Computed values

We ran r²SCAN+U on F6LiNaNi [P312, #149] and found that its calculated least direct gap is 2.83 eV. We ran r2SCAN meta-GGA on rhombohedral mercury titanate [R3c, #161] and found that its electronic permittivity is 7.00, its lowest optical vibration at Γ is 65 cm⁻¹ and its highest vibration at Γ, with the longitudinal shift is 768 cm⁻¹. We ran r2SCAN meta-GGA on monoclinic double perovskite HfLa2MgO6 and found that its volume is 13.2 Å³ per atom. When CsRbTe [P4/nmm, #129] is calculated with r²SCAN+rVV10, the density is 3.91 g/cm³, the energy above competing phases is 32 meV/atom and the cohesive energy is 2.59 eV/atom. When Ag7Sn [P-6m2] is calculated with r2SCAN meta-GGA, the formation energy is 0.01 eV per atom. We ran phonons alone in r²SCAN, at 300 K on CdPdZr4 [P4/mmm, #123] and found that its mean free path of electrons at 300 K in r2SCAN is 3.4 nm. We ran r2SCAN meta-GGA on half-Heusler BiCoZr and found that its density is 10.09 g/cm³, its energy above competing phases is -94 meV/atom and its cohesive energy is 4.65 eV/atom. We ran r2SCAN meta-GGA on PaCo2 [Fd-3m] and found that its formation energy is -0.19 eV per atom. We ran a learned potential, quasi-harmonic to first order, on a structure that the potential relaxed and DFT didn't on La4Ge3 [I-43d] and found that its thermal expansion along c at 300 K by a learned potential is 8.6 10⁻⁶/K. We ran r2SCAN meta-GGA on Sr3UN4 [Fmm2] and found that its volume is 17.6 Å³ per atom. When BBe2Cu [Fm-3m, #225] is calculated with r2SCAN meta-GGA, the formation energy is 0.33 eV per atom. When Li2Al3Sn [P4/mmm] is calculated with phonons alone in PBEsol, at 300 K, the mean free path of electrons at 300 K is 10.3 nm. When HgIn5Ni6 [Pmm2, #25] is calculated with r²SCAN+rVV10, the volume is 16.8 Å³ per atom. We ran HSE06 hybrid DFT on Ra2HfO4 [I4/mmm] and found that its volume is 17.6 Å³ per atom. We ran r²SCAN+rVV10 on ClIn3S [R3c, #161] and found that its volume is 30.2 Å³ per atom. When zinc dioxide [Pa-3, #205] is calculated with HSE06 hybrid DFT, the calculated band gap is 4.47 eV. As measured, ZnO2 (Pa-3) has a band gap of 4.5 eV (nanostructure, optical measurement).